DFT results

We ran r²SCAN+rVV10 on Co2NbMoS6 (space group P-3m1) (remark: the magnetic order is undecided) and found that its largest local moment is 2.16 μB, its μ_0M_s is 0.00 T, its magnitude of the spin polarisation P at the Fermi energy is 4 % and its energetic preference for ferromagnetism over the lowest-lying alternative ordering is -26 meV per magnetic atom.
When Na2VCoH6 (space group Fm-3m) is calculated with r²SCAN+rVV10, the largest local moment is 2.03 μB, the μ_0M_s is 0.54 T, the magnitude of the spin polarisation P at the Fermi energy is 100 % and the energetic preference for ferromagnetism over the lowest-lying alternative ordering is 52 meV per magnetic atom.
When MgV6S12 (space group P21/m) is calculated with r2SCAN meta-GGA (remark: the magnetic order is undecided), the largest local moment is 1.34 μB, the μ_0M_s is 0.27 T, the magnitude of the spin polarisation P at the Fermi energy is 100 % and the energetic preference for ferromagnetism over the lowest-lying alternative ordering is 4 meV per magnetic atom.
When MgCo3Zn2 (space group R3m) is calculated with r2SCAN meta-GGA, the largest local moment is 1.66 μB, the μ_0M_s is 0.63 T, the magnitude of the spin polarisation P at the Fermi energy is 43 % and the energetic preference for ferromagnetism over the lowest-lying alternative ordering is 6 meV per magnetic atom.
When LiMgSc5V2N8 (space group P3m1) is calculated with r2SCAN meta-GGA, the largest local moment is 1.51 μB, the μ_0M_s is 0.13 T, the magnitude of the spin polarisation P at the Fermi energy is 89 % and the energetic preference for ferromagnetism over the lowest-lying alternative ordering is -27 meV per magnetic atom.
We ran r2SCAN meta-GGA on PaMn2Ga2 (space group I4/mmm) and found that its largest local moment is 3.60 μB, its μ_0M_s is 0.00 T, its magnitude of the spin polarisation P at the Fermi energy is 0.00 % and its energetic preference for ferromagnetism over the lowest-lying alternative ordering is -101 meV per magnetic atom.
When Ba4Zn3Fe2Si3O16 (space group P21) is calculated with r2SCAN meta-GGA, the largest local moment is 3.49 μB, the μ_0M_s is 0.00 T and the energetic preference for ferromagnetism over the lowest-lying alternative ordering is -362 meV per magnetic atom.
We ran r²SCAN+U on CoGa2O5 (space group Pnnm) (remark: the magnetic order is undecided) and found that its largest local moment is 0.57 μB, its μ_0M_s is 0.12 T and its energetic preference for ferromagnetism over the lowest-lying alternative ordering is 0.0 meV per magnetic atom.
When CrTe (chromium monotelluride) (space group P63/mmc) is calculated with r2SCAN meta-GGA, the largest local moment is 3.85 μB, the μ_0M_s is 0.99 T, the magnitude of the spin polarisation P at the Fermi energy is 100 % and the energetic preference for ferromagnetism over the lowest-lying alternative ordering is 53 meV per magnetic atom. Measurements on CrTe (NiAs type, P63/mmc) find an ordered moment of 2.45 μB (for Cr). Measurements on CrTe (hexagonal pyrrhotite structure, P63/mmc) find a saturation magnetisation of 0.31 T (298 K).
We ran r2SCAN meta-GGA on TaVNi4 (space group P4/mmm) (remark: the magnetic order is undecided) and found that its largest local moment is 0.34 μB, its μ_0M_s is 0.00 T, its magnitude of the spin polarisation P at the Fermi energy is 0.00 % and its energetic preference for ferromagnetism over the lowest-lying alternative ordering is -2 meV per magnetic atom.
When ZrNb3Mn8 (space group Cm) is calculated with r2SCAN meta-GGA, the largest local moment is 3.09 μB, the μ_0M_s is 0.00 T and the magnitude of the spin polarisation P at the Fermi energy is 0.00 %.
When Ti2WO6 (space group P2/m) is calculated with r²SCAN+U, the largest local moment is 0.87 μB, the μ_0M_s is 0.00 T and the energetic preference for ferromagnetism over the lowest-lying alternative ordering is -115 meV per magnetic atom.
When KCaGd3Y2O5Cl6 (space group P31m) is calculated with r2SCAN meta-GGA (remark: the magnetic order is undecided), the largest local moment is 6.88 μB, the μ_0M_s is 0.19 T and the energetic preference for ferromagnetism over the lowest-lying alternative ordering is -24 meV per magnetic atom.
We ran r2SCAN meta-GGA on KFe3 (space group R-3m) and found that its largest local moment is 2.96 μB, its μ_0M_s is 0.00 T, its magnitude of the spin polarisation P at the Fermi energy is 0.00 % and its energetic preference for ferromagnetism over the lowest-lying alternative ordering is -4 meV per magnetic atom.
We ran r2SCAN meta-GGA on CoZn (space group P4/mmm) and found that its largest local moment is 1.82 μB, its μ_0M_s is 0.00 T, its magnitude of the spin polarisation P at the Fermi energy is 0.00 % and its energetic preference for ferromagnetism over the lowest-lying alternative ordering is -34 meV per magnetic atom.
When FeGe2 (iron digermanide) (space group Fm-3m) is calculated with r2SCAN meta-GGA, the largest local moment is 2.26 μB, the μ_0M_s is 0.00 T, the magnitude of the spin polarisation P at the Fermi energy is 0.00 % and the energetic preference for ferromagnetism over the lowest-lying alternative ordering is -62 meV per magnetic atom. When FeGe2 (I4/mcm) is measured, the ordered moment is 1.2 μB (for Fe).